* hexagonal dipalladium silicide (P-62m, #189): r2SCAN V/N 14.1 Å³/atom [measured: volume 13.94 Å³/atom (diffraction)]
* Ca3NF3 (Pm-3m): evGW0 calculated energy band gap 4.60 eV
* tetragonal TiCoGa4Al (P4/mmm, #123): BEEF-vdW formation energy from the elements -0.29 eV per atom
* vacancy-ordered double perovskite cesium palladium(IV) bromide, (111) slab, against: TiO2: band alignment (HSE06, as a correction to r2SCAN+rVV10) ΔEc vs rutile TiO2 (HSE06, most stable face) -0.35 eV, HSE06 valence band offset Ev(rutile TiO2) − Ev(material) -1.56 eV, lowest energy barrier for charge injection from rutile-phase TiO2 with the HSE06 hybrid functional -1.56 eV
* rhombohedral PbMg(BO3)2 (R-3, #148): DD-r2SCANH with spin-orbit coupling smallest vertical gap relative to the band gap Eg, both from DD-r2SCANH 0.27 eV
* L10 PtZn (P4/mmm), (100) surface: PBE work function φ 4.41 eV
* trigonal LiAgF6 (P-31c, #163): r2SCAN+rVV10 theoretical density 3.79 g/cc, E_coh per atom 2.71 eV per atom
* orthorhombic HfSnO4 (Cmmm, #65): r2SCAN (remark: without LO-TO splitting) top zone-centre optical mode 778 cm^-1
* hexagonal PdWS2 (P63mc, #186), (0001) slab: r2SCAN+rVV10 (remark: perhaps lowered by a distortion) surface energy γ 0.88 J/m^2
* tetragonal CuAlSiTe4 (I-4, #82), (100) slab: r2SCAN+rVV10 semilocal EA 4.78 eV, ionization potential (semilocal DFT) 5.79 eV
* Me3SiNMe2 (T = 380 °C): B3LYP-D3(BJ) energies with OrbMol vibrations in transition-state theory base-10 logarithm of the selectivity for oxide 6.73
* full-Heusler YPd2Bi: PBEsol formation energy from the elements -0.76 eV per atom
* ZnTe with 15% CdTe, doped with 10^17 cm⁻³ P, grown at 1000 °C with anion share 0: r2SCAN log₁₀ of the free-hole density nh in cm⁻³ 17.75, chemical-potential supersaturation -1.46 eV
* ScCoNi (Imma), (103) surface: learned potential, on a structure that it relaxed and DFT didn't N adsorption energy from a machine-learned potential (geometry optimized with that potential, not DFT) -1.85 eV
* DyIrSi (Pnma), (201) surface: r2SCAN surface energy γ 1.59 J/m^2
* trigonal NiSi3As (P-3m1, #164), (0001) slab, without spin polarization: r2SCAN surface energy γ 0.04 J/m^2